Simulation summary

We ran GGA-PBE on full-Heusler Ga$_{2}$IrLi and found that its volume is 14 Å³ per atom. As measured, Ga2IrLi (Fm-3m) has a volume of 13.53 Å³/atom (diffraction). When OsSc$_{4}$Cl$_{5}$ in No. 12 is calculated with r2SCAN meta-GGA, the volume is 23 Å³ per atom. When PdYAs in No. 189 is calculated with GGA-PBE, the volume is 20 Å³ per atom. When Cs$_{4}$Br$_{2}$ClF in No. 139 is calculated with r²SCAN+rVV10, the volume is 34 Å³ per atom. We ran r²SCANh on Ti$_{2}$HfO$_{6}$ in No. 162 and found that its volume is 11 Å³ per atom. We ran GGA-PBE on Eu$_{2}$SeF$_{2}$ in No. 164 and found that its volume is 22 Å³ per atom. When Os2Al3 in I4/mmm is calculated with r²SCAN+rVV10, the volume is 14 Å³ per atom. When Zn$_{2}$Ni$_{6}$B in No. 164 is calculated with r2SCAN meta-GGA, the volume is 11 Å³ per atom.